Simulation summary

Q: What does r2SCANh give for BaSn₃O₄ [P6̄2c, hexagonal]?
A: The calculated band gap is 2.5 eV.

Q: What does r2SCANh give for Lu2Ni2O7 [Fd-3m]?
A: The calculated band gap is 1.6 eV.

Task: estimate the r2SCANh result for Mg₈Be₈PbSn₁₅P₃₂ [P4̄, tetragonal].
Answer: calculated band gap 1.9 eV

Task: estimate the DD-RSH-CAM with spin-orbit coupling result for Li₂Ag₈Be₅Ge₄SiS₂₀ [I4̄, tetragonal].
Answer: calculated band gap 3.6 eV

Task: estimate the HSE06 result for MgAl30O45 [R3].
Answer: calculated band gap 4.4 eV

Task: estimate the r2SCAN result for Ta₂Co₉Ga [P3̄m1, trigonal].
Answer: calculated band gap 0.0 eV

Q: What does evGW0 give for Zn₃IO₆ [R3, rhombohedral]?
A: The calculated band gap is 3.2 eV.

Q: What does r2SCAN+rVV10 give for CsBa₁₂O₁₂ [Fmmm, orthorhombic]?
A: The calculated band gap is 0.0 eV.

Task: estimate the r2SCAN+rVV10 result for ZrBe₂ [P6/mmm, hexagonal].
Answer: calculated band gap 0.0 eV

Task: estimate the HSE06 result for Ba₁₁Sb₄Te₅ [Cc, monoclinic].
Answer: calculated band gap 1.8 eV

Q: What does HSE06 give for ordered Mg₀.₅Cd₀.₅S [P4̄m2, tetragonal]?
A: The calculated band gap is 3.1 eV.

Q: What does HSE06 give for MgCoCrO4 [Imma]?
A: The calculated band gap is 3.5 eV.

Task: estimate the r2SCAN result for Sc2MgMn2Ni2Cu2Sb5 [R3m].
Answer: calculated band gap 0.0 eV

Task: estimate the HSEsol result for SnTeO₄F₂ [P4̄2₁m, tetragonal].
Answer: calculated band gap 3.6 eV

Task: estimate the HSE06 result for Ba₃LaCu₄OSe₄F₃ [P1̄, triclinic].
Answer: calculated band gap 2.5 eV

Task: estimate the GW (G0W0 from r2SCAN) result for AlP [P3̄m1, trigonal].
Answer: calculated band gap 1.8 eV
In experiments on AlP (zincblende, F-43m), the band gap is 2.52 eV (300 K, indirect).

Task: estimate the HSE06 result for Gd₂SiO₅ [P2₁/c, monoclinic].
Answer: calculated band gap 6.5 eV
As measured, Gd2SiO5 (P21/c) has a band gap of 5.95 eV.

Task: estimate the vdW-DF-cx result for BiAsSe3 [R-3].
Answer: calculated band gap 0.6 eV

Q: What does r2SCAN give for MgZnBe2Te4 [P21]?
A: The calculated band gap is 2.4 eV.

Task: estimate the HSE06+D3 result for BS [R3m].
Answer: calculated band gap 2.8 eV
When BS (rhombohedral layered r-BS, R-3m) is measured, the band gap is 3.1 eV (powder, 300 K, UV-visible absorption spectroscopy).

Q: What does r2SCAN give for TiTa2O7 [C2/c]?
A: The calculated band gap is 2.7 eV.

Task: estimate the HSE06 result for orthorhombic Lu₂W₃O₁₂.
Answer: calculated band gap 6.2 eV

Q: What does HSE06 give for CsLi₃MgTe₃ [Cmme, orthorhombic]?
A: The calculated band gap is 3.0 eV.

Task: estimate the HSE06 result for Rb₂Ge₂SiO₇ [Cc, monoclinic].
Answer: calculated band gap 4.8 eV